| Formula | Space group | System | lab value | Method | Remark | Result |
|---|---|---|---|---|---|---|
| La2Pd2Si | Immm, no. 71 | - | - | r2SCAN+SOC | - | volume 22.3 Å³/atom |
| Pb2HgSnSe4 | R-3m | - | - | AM05 | - | calculated smallest direct gap 0.285 eV |
| Sr2ZrSnO6 | Pm | - | - | DFT (r2SCAN) | doubtful | hole mass (harmonic mean over directions) 4.111 m_e |
| alpha-Li2O | - | - | volume 8.18 Å³/atom (diffraction) | DFT (LDA) | - | volume 7.8 Å³/atom |
| SiGeO4 | Cc, no. 9 | (001) plane strained biaxially by +0.8% | - | DFT-PBEsol | - | volume 15.8 Å³/atom |
| H5NCl2 | Imm2 | at 8 GPa | - | rVV10 | without LO-TO splitting | highest zone-center phonon 3206 cm-1 |
| Ca5As7P | Cm, no. 8 | - | - | DFT-PBEsol | doubtful | mean electronic relative permittivity 12.62; long-wavelength refractive index (mean over directions) 3.553 |
| Cs3Au3P2 | R-3m, no. 166 | - | - | hybrid DFT (HSE06) | - | lattice constant a 6.743 Å; lattice constant c 20.36 Å; density 6.534 g/cm³; mean distance to the nearest neighbour 2.868 Å; shortest distance from Au to its first shell of neighbours 2.387 Å; longest distance from Au to its first shell of neighbours 2.387 Å |